B2 CoFe was studied in PBEsol, where its highest spin magnetic moment among all atomic sites equals 2.755 Bohr magnetons, its orientationally averaged unscreened plasma frequency equals 6.507 eV and its product of resistivity and electron mean free path, averaged over directions equals 7.378 10⁻¹⁶ Ω m². Experimentally, it has an ordered moment of 2.9 μB (for Fe, ordered alloy, neutron diffraction and magnetometer).
Within PBEsol, Sc2GaBAl4N8 (I-4m2) is found to have an enthalpy of formation of -1.19 eV/atom.
lanthanum chromium triantimonide (LaCrSb3) (Pbcm, #57) was studied in PBE, where its N(E) within ~0.4 eV of EF equals 0.550 states/eV per atom, its electron spin polarization in an energy window around EF equals 17.70 % and its highest spin magnetic moment among all atomic sites equals 2.531 Bohr magnetons. In experiments on LaCrSb3 (Pbcm), the ordered moment is 1.61 μB (single crystal, for Cr, 2 K, SQUID magnetometry).
monoclinic KO3Cl was studied in r²SCAN+D3(BJ) (remark: doubtful: it includes the strain energy of another functional's geometry), where its enthalpy of formation equals -0.88 eV/atom. Experiment gives it a formation enthalpy of -397.7 kJ/mol (298.15 K, National Bureau of Standards evaluation of thermochemical measurements).